First-principles data

With r2SCAN+rVV10, we obtain for SnHfSi<sub>2</sub>O<sub>8</sub> [C2/m] a volume of 10 Å³/atom.
Calculations on cubic antiperovskite Sr<sub>3</sub>SnO (under uniaxial strain of +1.6% in the [001] direction) with HSE12 yield a volume of 27 Å³/atom.
Calculations on α-Sn ((001)-plane biaxial strain: +2.4%) with DFT-HSE06 yield a volume of 36 Å³/atom. In experiments on unstrained Sn (Fd-3m), the volume is 34.19 Å³/atom (diffraction).
Calculations on Mg<sub>3</sub>SSe<sub>2</sub> [Immm] with PET-MAD-S 1.6 (machine-learned potential) yield a volume of 20 Å³/atom.
With MACE-MPA-0+D3(BJ) (machine-learned potential), we obtain for Cd4HgSe5 [R3m] (at 8 GPa) a volume of 26 Å³/atom.
Calculations on TiAl4 [I4/m] with MACE-MPA-0 (machine-learned potential) yield a volume of 16 Å³/atom.
With SG4, we obtain for 33R-SiC ((0001)-plane biaxial strain: +1.5%) a volume of 11 Å³/atom. In experiments on unstrained SiC (P3m1), the volume is 10.34 Å³/atom (diffraction).
With MACE-MPA-0 (machine-learned potential), we obtain for Mg<sub>2</sub>CdHgS<sub>3</sub>Se [Pm] a volume of 26 Å³/atom.
With r2SCAN+D3(BJ)-ATM, we obtain for Li2BeSiTe4 [I-4] (at 6 GPa) a volume of 24 Å³/atom.
With DFT-PBEsol, we obtain for Zr<sub>4</sub>PbGe [Imma] a volume of 21 Å³/atom.
Calculations on ScInAl<sub>2</sub>N<sub>4</sub> [P-4m2] ((100)-plane biaxial strain: -2.4%) with rSCAN yield a volume of 12 Å³/atom.
Calculations on RhPdZnAl [P4mm] (under 3 GPa) with N12 yield a volume of 13 Å³/atom.
With DFT-r2SCAN, we obtain for CsRbInBr<sub>5</sub> [Pmmm] a volume of 40 Å³/atom.
Calculations on MgCuCd2Se4 [I-42m] with HISS yield a volume of 26 Å³/atom.
Calculations on Ga5AlP4Sb2 [Pmm2] with PET-OMat-S (machine-learned potential) yield a volume of 24 Å³/atom.
Calculations on zinc-blende MgSe [F-43m] (under 0.5 GPa) with PET-OMAD-S (machine-learned potential) yield a volume of 26 Å³/atom.